Simulation summary

BaZrF6 in Cmme | N12-SX | theoretical direct band gap 9.086 eV
Ti3InN in Pmmm | mBEEF | N(E) within ~0.2 eV of E_F 0.660 states/eV per atom
CaScSe2 in R-3m | HSE12s+SOC | theoretical band gap 0.00 eV
Y2Co2Te in P-6m2 | r2SCAN (remark: doubtful) | lowest zone-center optical phonon frequency (negative if imaginary) 89.99 cm-1
H6O2ICl in R3m | TM (remark: doubtful: it includes the strain energy of another functional's geometry) | enthalpy of formation -0.75 eV per atom
KMg4As3 in P4/mmm | AM05 | theoretical direct band gap 1.241 eV
CaAgPO4 in I-4 | AM05 | theoretical direct band gap 2.898 eV
BaCaCuAg in Amm2, on the lattice of BaCaAuAg | r2SCAN | intrinsic resistivity at 300 K 29.1 micro-ohm cm
MgScIrNi in F-43m, on the lattice of MgScIrRh | WC | net spin moment 0.00 Bohr magnetons per atom
K2Te in Fm-3m, +1.5% uniaxial strain along [001] | PBEsol | lowest zone-center optical phonon frequency (negative if imaginary) 103.1 cm-1
Mo2Ru3Ni in P-6m2 | HSE06 (remark: without LO-TO splitting) | highest Γ-point phonon frequency 292 cm-1
MgCu2GeSeTe3 in Cm | PET-MAD-S 1.6+D3(BJ) (machine-learned potential) | volume 26.4 Å3/atom
Ti2PdNi3Al2 in P-4m2 | PBEsol (remark: without LO-TO splitting) | highest Γ-point phonon frequency 343 cm-1
AgCoPd2As2 in P-4m2 | PBEsol | N(E) within ~0.2 eV of E_F 0.679 states/eV per atom | degree of spin polarisation around E_F 3.39 % | maximum local spin moment 0.919 μ_B
WC-type MoN in P-6m2 | r2SCAN | volume 10.1 Å3/atom; vs measured: MoN (P63mc): volume 10.01 Å³/atom (diffraction)
Li2Cu3Ni3 in Fmmm | HSE06 (remark: doubtful: the cell and its end members may not have kept one structure) | enthalpy of mixing ΔH_mix from the Pm-3m end members LiCu3 and LiNi3 74.37 meV atom⁻¹
B2 CoGa in Pm-3m, -1% uniaxial strain along [001] | PBEsol | lowest zone-center optical phonon frequency (negative if imaginary) 242.7 cm-1
Pt3Pd in Cmmm, on the lattice of Pt3Cu | HSE06 | N(E) within ~0.2 eV of E_F 1.211 states/eV per atom | average Fermi velocity 4.129 10⁵ m/s
zinc-blende ZnO | r2SCAN | volume 11.9 Å3/atom; vs measured: ZnO (P63mc): volume 11.90 Å³/atom (293 K, diffraction)
Ba2C3 in Pnnm | r2SCAN | density 4.407 g/cc | mean nearest-neighbor separation 1.946 Å | unit-cell parameter a 6.792 Å | b-axis length 7.540 Å | unit-cell edge length c 4.572 Å | Ba-site bond length averaged over the 5 nearest neighbours 2.915 Å
Mg2Rh2P in P4/mbm | PBEsol (remark: doubtful: the cell is unstable against strain in DFT) | C11 186.5 GPa | C12 207.1 GPa | C13 66.02 GPa | C33 175.8 GPa | C44 39.12 GPa
BaMgAg2V2O8 in P-3, +0.75% uniaxial strain along [1-100] | PET-OMAD-S (machine-learned potential) | lowest zone-center optical phonon frequency (negative if imaginary) 22.78 cm-1
HgMg3Se3Te in P3m1, -2.4% biaxial strain in the (11-20) plane | PET-OMat-S+D3(BJ) (machine-learned potential) | strain energy E_s 4.465 meV atom⁻¹ | mean biaxial stress (tension positive) -1.022 GPa
chalcopyrite CuBSe2 in I-42d, -4.5% uniaxial strain along [001], other dimensions held | r2SCAN | strain energy E_s 15.71 meV atom⁻¹ | σ_uniaxial (tensile > 0) -6.641 GPa